When Be3ZnSe4 (space group R3m) (on the lattice of Be3ZnS4) is calculated with PBEsol0, the calculated direct band gap is 4.534 eV. We ran PBEsol on ordered Sr$_{0.5}$Ca$_{0.5}$O (space group R$\bar{3}$m, no. 166) (+1.2% uniaxial strain along [0001]) and found that its calculated direct band gap is 3.549 eV. We ran r2SCAN on WHf$_{2}$SiO$_{8}$ (space group Pm, no. 6) (at 4.5 GPa) (remark: doubtful: the gap is so narrow that the bands may be crossed or inverted) and found that its calculated direct band gap is 0.341 eV. We ran GW (G0W0 from LDA) on ordered W$_{0.5}$Mo$_{0.5}$Te$_{2}$ (space group P$\bar{6}$m2, no. 187) and found that its calculated direct band gap is 1.290 eV. When Hf$_{3}$Si$_{3}$N$_{8}$ (space group R3, no. 146) is calculated with HSE06@PBE, the calculated direct band gap is 4.087 eV. In experiments on ZnGeN2 (Pna21), the band gap is 3.42 eV (powder). We ran PBE on zinc germanium nitride (space group P2$_{1}$/c, no. 14) and found that its calculated direct band gap is 1.460 eV. When barium lead tin oxide (BaPbSn$_{2}$O$_{6}$) (space group Amm2, no. 38) (+1.6% biaxial strain in the (001) plane) is calculated with HSE06@PBE, the calculated direct band gap is 2.581 eV. When an ultrathin sheet of titanium tin sulfide (TiSnS$_{4}$) (+4.8% biaxial strain in its plane) is calculated with HSEsol, the calculated direct band gap is 1.353 eV. We ran r2SCAN on PtPdSe4 (space group P21/c) and found that its calculated direct band gap is 0.583 eV. We ran HSE06 on scandium indium aluminum oxide (ScInAl$_{2}$O$_{6}$) (space group P$\bar{3}$m1, no. 164) and found that its calculated direct band gap is 4.554 eV. Measurements on CaO (Fm-3m) find a smallest direct gap of 6.88 eV (NaCl structure, 2 K, at X). We ran GW (G0W0 from PBE) on rock-salt CaO (space group Fm-3m) and found that its calculated direct band gap is 6.349 eV. When PbSi5N8 (space group Pm) is calculated with LDA, the calculated direct band gap is 1.639 eV. We ran WC on barium zirconium hafnium oxide (Ba$_{3}$ZrHf$_{2}$O$_{9}$) (space group P4/mmm, no. 123) (on the lattice of Pb3ZrHf2O9) and found that its calculated direct band gap is 3.504 eV. We ran PBEsol+SOC on SiGe (space group I-4m2) and found that its calculated direct band gap is 0.411 eV. We ran HSEsol on Ga6P4SbAs (space group Pm) and found that its calculated direct band gap is 1.278 eV. We ran PBE on SnGe3Se4 (space group Pm) and found that its calculated direct band gap is 0.810 eV. We ran PBE on ordered Cd$_{0.75}$Hg$_{0.25}$S (space group P3m1, no. 156) (+2% uniaxial strain along [11-20], other dimensions held) and found that its calculated direct band gap is 0.510 eV. When barium aluminum tantalate (space group P4/mmm, no. 123) is calculated with TPSS, the calculated direct band gap is 1.342 eV. We ran LDA on Sc3BN4 (space group P3m1) and found that its calculated direct band gap is 2.647 eV. When SnSiC2 (space group R3m) (+2.4% biaxial strain in the (0001) plane, other dimensions held) is calculated with PBE0@PBE, the calculated direct band gap is 3.648 eV. We ran RPBE on indium niobium carbide (InNbC$_{2}$) (space group P6$_{3}$mc, no. 186) (+2.4% biaxial strain in the (11-20) plane) and found that its calculated direct band gap is 0.971 eV. In the lab, ZnO (P63mc) shows a band gap of 3.37 eV (wurtzite, bulk). We ran HSE06@PBE on wurtzite ZnO (space group P63mc) and found that its calculated direct band gap is 2.506 eV. We ran revPBE on MgZnSSe (space group R3m) and found that its calculated direct band gap is 1.959 eV. When tetragonal CsPb2Cl5 (space group I4/mcm) is calculated with PBE+D3(BJ), the calculated direct band gap is 4.008 eV. When HAlO$_{2}$ (space group Pmn2$_{1}$, no. 31) is calculated with HSE03, the calculated direct band gap is 7.601 eV. When ordered Ge$_{0.5}$Sn$_{0.25}$Si$_{0.25}$O$_{2}$ (space group Immm, no. 71) (-2.4% biaxial strain in the (010) plane) is calculated with PBE0@PBE, the calculated direct band gap is 5.104 eV. When silver copper oxide (AgCu$_{3}$O$_{2}$) (space group R$\bar{3}$m, no. 166) is calculated with PBE0, the calculated direct band gap is 2.607 eV. We ran HSE06@PBE on cubic double perovskite strontium zinc tungstate (at 2 GPa) and found that its calculated direct band gap is 4.962 eV. We ran r2SCAN on ordered Mg$_{0.2}$Zn$_{0.8}$S (space group R3m, no. 160) and found that its calculated direct band gap is 2.997 eV. We ran PBE0@PBE on monoclinic sodium hydroxide and found that its calculated direct band gap is 5.572 eV. When WSeTe (space group P6$_{3}$mc, no. 186) (-1.5% biaxial strain in the (0001) plane) is calculated with HSE06@PBE, the calculated direct band gap is 1.827 eV. When ordered BaZr$_{0.5}$Hf$_{0.5}$O$_{3}$ (space group P4/mmm, no. 123) is calculated with PBE+U, the calculated direct band gap is 3.387 eV.